DFT results

With Stillinger-Weber (force field), we obtain for Hg2Cd2STe3 [P3m1] a volume of 31.4 Å³ per atom.

Calculations on NbNiSi3 [Cmmm] (+0.8% uniaxial strain along [001]) with hybrid DFT (HSE06) yield a volume of 14.1 Å³ per atom.

Calculations on YLa5Se4 [I4/m] with DFT (PBEsol) yield a volume of 28.6 Å³ per atom.

Calculations on Pt2Pd3Si4 [P3m1] with DFT (r2SCAN) yield a volume of 16.1 Å³ per atom.

Calculations on wolfram (-1% uniaxial strain along [110]) with TM yield a volume of 15.8 Å³ per atom. Measurements on unstrained W (Im-3m) find a volume of 15.85 Å³/atom (298 K, diffraction).

With r2SCAN+rVV10, we obtain for tin(IV) selenide [R-3m] a volume of 26.4 Å³ per atom. In experiments on SnSe2 (P-3m1), the volume is 25.73 Å³/atom (diffraction).

Calculations on AgTi2 [I4/mmm] with DFT (PBEsol) yield a volume of 16.6 Å³ per atom.

With MACE-MPA-0 (machine-learned potential), we obtain for GaPd6W [P4/mmm] (+2% biaxial strain in the (100) plane) a volume of 15.4 Å³ per atom.

With r2SCAN+rVV10, we obtain for HfZrSnTe6 [P3m1] (+0.8% biaxial strain in the (11-20) plane) a volume of 32.2 Å³ per atom.

Calculations on Ru5TaSi4 [P4/mmm] with HISS yield a volume of 12.7 Å³ per atom.

With MACE-MPA-0 (machine-learned potential), we obtain for BiSnIn2Au [P3m1] a volume of 28.4 Å³ per atom.

With hybrid DFT (HSE06), we obtain for Mg4RbAs3 [P4/mmm] a volume of 26.3 Å³ per atom.

With DFT (r2SCAN), we obtain for WTiO4 [C2/m] a volume of 12.3 Å³ per atom.

Calculations on VCa2O4 [I4/mmm] with hybrid DFT (HSE06) yield a volume of 12.0 Å³ per atom.

Calculations on Ga5N2PAs2 [R3m] (-2.4% biaxial strain in the (0001) plane) with PET-OMat-S (machine-learned potential) yield a volume of 17.5 Å³ per atom.

Calculations on C4H5NO4S [P-1] with HSE06+D3(BJ) yield a volume of 10.2 Å³ per atom. As measured, it has a volume of 10.29 Å³/atom (150 K, diffraction).

Calculations on Ni4Nb3 [I4/mmm] (-1.5% biaxial strain in the (110) plane) with DFT (PBEsol) yield a volume of 13.3 Å³ per atom.

Calculations on Ni6Pt5PdFe2Mn2 [Fmm2] with DFT (r2SCAN) yield a volume of 13.1 Å³ per atom.

With DFT (PBEsol), we obtain for H2CdF4 [C2/m] (at 2.5 GPa) a volume of 10.0 Å³ per atom.

Calculations on Hf2Ge [I4/mcm] (+3% uniaxial strain along [110]) with r2SCAN+D3(BJ)+SOC yield a volume of 19.2 Å³ per atom.

With MACE-MPA-0 (machine-learned potential), we obtain for Ni2In [C2/m] a volume of 14.1 Å³ per atom. When Ni2In (P63/mmc) is measured, the volume is 12.97 Å³/atom (diffraction).

Calculations on SnAs4Se7 [P-3m1] (+1.2% uniaxial strain along [11-20]) with r2SCAN+rVV10 yield a volume of 23.7 Å³ per atom.

With PET-OMAD-S+D3(BJ) (machine-learned potential), we obtain for InCd2AgSe4 [I-42m] a volume of 26.8 Å³ per atom.

With hybrid DFT (HSE06), we obtain for AgGaTe2 [I-42d] (-0.5% uniaxial strain along [110]) a volume of 30.8 Å³ per atom. In the lab, unstrained AgGaTe2 (I-42d) shows a volume of 29.51 Å³/atom (diffraction).